compound & space group & system & theory & remark & result & expt. \\
\hline
Ta5W2C7 & R-3m & - & PET-OMat-S (machine-learned potential) & without LO-TO splitting & top optical phonon 660 cm⁻¹ & - \\
Li$_3$Mn$_2$GaO$_6$ & No. 12 & - & r²SCAN & - & net moment 0.00 μB per atom & - \\
ordered Ge$_{0.5}$Si$_{0.5}$O$_2$ & No. 65 & +1.6% biaxial strain in the (001) plane & SevenNet-l3i5 (machine-learned potential) & - & energy relative to the unstrained cell 5.569 meV/atom; mean in-plane stress, positive in tension 6.127 GPa & - \\
fergusonite yttrium orthotantalate & No. 15 & - & TPSS & doubtful: it includes the strain energy of another functional's geometry & energy relative to the P-4m2 structure -202.5 meV/atom & - \\
Ba$_2$TiNbS$_6$ & No. 164 & - & PET-OMAD-S (machine-learned potential) & - & energy of formation -1.65 eV per atom & - \\
ordered AsTeCl$_{0.5}$I$_{0.5}$ & No. 156 & - & PET-OMAD-S+D3(BJ) (machine-learned potential) & - & energy of formation -0.32 eV per atom & - \\
CuFeSe2 & P3m1 & - & GGA-PBE & - & net moment 0.93 μB per atom & - \\
ordered Ge$_{0.5}$Sn$_{0.5}$S$_{0.5}$Te$_{0.5}$ & No. 123 & - & rev-vdW-DF2 & - & volume 25.9 Å³ per atom & - \\
ordered GaSe$_{0.5}$S$_{0.5}$ & - & ultrathin sheet & DFT-LDA & - & lowest optical phonon at the zone centre (negative if imaginary) 61.57 cm⁻¹ & - \\
plattnerite (plumbic oxide) & - & -3% uniaxial strain along [001] & GGA-PBE & - & energy relative to the unstrained cell 6.994 meV/atom; uniaxial stress, positive in tension -5.063 GPa & - \\
AlZr$_2$NbO$_8$ & No. 82 & - & HSE06@PBE & - & theoretical band gap 4.96 eV & - \\
GaAsP$_2$Se$_6$ & No. 146 & - & DFT-LDA & - & hole mass (harmonic mean over directions) 0.410 m_e & - \\
Ni$_3$AuCu$_2$Sn$_2$ & No. 6 & -1.2% biaxial strain in the (001) plane & revPBE & - & volume 15.0 Å³ per atom & - \\
MoReSe$_4$ & No. 187 & - & r2SCAN+rVV10 & - & density of states within about 0.2 eV of the Fermi level 0.600 states/eV per atom & - \\
B$_4$PAsSb$_2$ & No. 156 & - & GGA-PBE & - & energy of formation 0.19 eV per atom & - \\
LuLaSn$_6$ & No. 123 & - & GGA-PBE & - & energy of formation -0.46 eV per atom & - \\
TiSn$_2$SSe$_5$ & No. 156 & -1.5% uniaxial strain along [11-20] & PBE+D3(BJ) & - & energy relative to the unstrained cell 1.851 meV/atom; uniaxial stress, positive in tension -1.605 GPa & - \\
RhSn & P213 & -1% uniaxial strain along [110] & GGA-PBEsol & - & energy relative to the unstrained cell 0.754 meV/atom; uniaxial stress, positive in tension -1.363 GPa & - \\
ordered FeS$_{0.5}$Se$_{0.5}$ & No. 11 & -3% uniaxial strain along [100], other dimensions held & GGA-PBE & doubtful & density of states within about 0.2 eV of the Fermi level 0.417 states/eV per atom; spin polarisation near the Fermi level 28.43 % & - \\
BC8 carbon & - & - & GGA-PBE & - & volume 5.6 Å³ per atom & C (Fd-3m): volume = 5.67 Å³/atom (303 K, diffraction) \\
Mg$_2$CuZnO$_4$ & No. 123 & - & MACE-MPA-0 (machine-learned potential) & without LO-TO splitting & top optical phonon 460 cm⁻¹ & - \\
Rb$_5$PH$_2$ & No. 123 & - & PET-OMat-S+D3(BJ) (machine-learned potential) & - & energy of formation -0.13 eV per atom & - \\
MoGeSi & No. 107 & +2% biaxial strain in the (001) plane, other dimensions held & GGA-PBE & - & energy relative to the unstrained cell 15.35 meV/atom; mean in-plane stress, positive in tension 8.138 GPa & - \\
wurtzite BP & P63mc & +1% biaxial strain in the (0001) plane, other dimensions held & SCAN & - & hole mass (harmonic mean over directions) 0.353 m_e; energy relative to the unstrained cell 3.444 meV/atom; mean in-plane stress, positive in tension 4.770 GPa & - \\